Calculated properties

Fe$_6$GaGe (No. 187), $\mathrm{V_{Fe}}^{0}$ (site 1 of 2), periodic cell with 24 atoms
functional: r2SCAN
density of states within about 0.4 eV of the Fermi energy: 0.586 states/eV per atom
DOS spin polarization near E$_F$: -34.91 %
cell spin magnetic moment: 41.37 μB
largest local spin magnetic moment μ$_{spin}$: 2.586 μB

BiSeI (Pnma)
functional: PBEsol
V/N: 32.0 Å³/atom
observed: volume 32.34 Å³/atom (293 K, diffraction)

VPt (110) (No. 123), 13.2 Å slab
functional: HSE06
density of states within about 0.2 eV of the Fermi energy: 0.705 states/eV per atom

ThRhSb (F-43m)
functional: r2SCAN
computed minimum direct band gap: 1.290 eV

Zr$_4$PdAg (110) (No. 123), 9.3 Å slab
functional: r²SCAN+SOC
computed band gap: 0.00 eV

YAu3Ga2 (C2/m), (100) surface, 15.2 Å film
functional: r2SCAN
E$_{vac}$ − E$_F$: 4.50 eV

Ni$_4$PdAl$_3$ (No. 123)
functional: vdW-DF3-opt2
computed band gap: 0.00 eV

La$_2$Zn$_4$InGa$_3$ (No. 115)
functional: HSEsol
density of states within about 0.4 eV of the Fermi energy: 0.234 states/eV per atom